First-principles data

formula	space group	system	theory	remark	result	experiment
AgAl2Au	Cmmm, #65	-	DFT (PBE)	-	atomic volume 17.5 Å³ per atom	-
Cd2Zn6S6TeSe	Pm, #6	+2% (100) biaxial strain	DFT (PBEsol)	-	calculated lowest direct bandgap 0.540 eV	-
LiTlSnAs2	P-4m2, #115	-	DFT (PBE)	-	volumetric mass density 5.322 g/cm³; mean nearest-neighbor separation 2.804 Å; a-axis length 4.393 Å; c 7.759 Å; average As-site bond length (4 nearest neighbors) 2.711 Å	-
TlRbH2	P4/mmm	-	r2SCAN meta-GGA	-	atomic volume 20.6 Å³ per atom	-
HfCoNiSi2	I-4m2	-1% uniaxial strain along [110]	DFT (PBEsol)	-	a-axis length 3.668 Å; c 9.685 Å; volumetric mass density 8.978 g/cm³; mean nearest-neighbor separation 2.352 Å; minimum first-shell distance around Hf 2.825 Å; d_max from Hf to its first coordination shell 3.038 Å	-
AlAs	-	+4.5% strain applied along the [001] axis	r2SCAN meta-GGA	-	atomic volume 23.3 Å³ per atom	unstrained AlAs (F-43m): volume 22.67 Å³/atom (diffraction)
ZrPbS	P4/nmm, #129	P = 0.5 GPa	DFT-LDA	doubtful	DOS at E_F 0.380 states/eV per atom	-
PbFe2SnO6	P4/mmm, #123	-	PBEsol+U	doubtful	electron spin polarization in an energy window around E_F 51.53 %	-
Ta2VC3	C2/m, #12	ordered variant in Immm	r2SCAN meta-GGA	-	a-axis length 5.371 Å; lattice parameter b 9.288 Å; c 3.101 Å; volumetric mass density 11.80 g/cm³; mean nearest-neighbor separation 2.171 Å	-
InGaN2	P3m1	-1.5% uniaxial strain along [11-20]	GFN1-xTB (tight binding)	-	atomic volume 14.9 Å³ per atom	-
LaAgTa2O7	I-4m2	-3% uniaxial strain along [110]	DFT (PBEsol)	-	a-axis length 3.840 Å; c 21.47 Å; volumetric mass density 7.566 g/cm³; mean nearest-neighbor separation 2.029 Å; minimum first-shell distance around Ag 2.313 Å; d_max from Ag to its first coordination shell 2.313 Å	-
VMoH	Cm, #8	-	DFT-LDA	-	atomic volume 10.0 Å³ per atom	-
WMo	Amm2	+1.5% uniaxial strain along [010]	DFT (PBEsol)	-	atomic volume 15.6 Å³ per atom	-
CoAu2Cu	C2/m, #12	P = 3 GPa	DFT (PBEsol)	-	density of states N(E) averaged over approximately E_F ± 0.2 eV 1.004 states/eV per atom; electron spin polarization in an energy window around E_F -71.93 %; maximum spin magnetic moment on a single atom 1.687 μ_B	-
InGaAsSb	Pmm2, #25	+0.75% (010) biaxial strain	PET-OMat-S (machine-learned potential)	-	atomic volume 30.2 Å³ per atom	-
Hf2SnS6	-	two-dimensional (2D) nanosheet, at the lattice parameters of Hf2TiS6	DFT (PBEsol)	-	calculated lowest direct bandgap 1.179 eV	-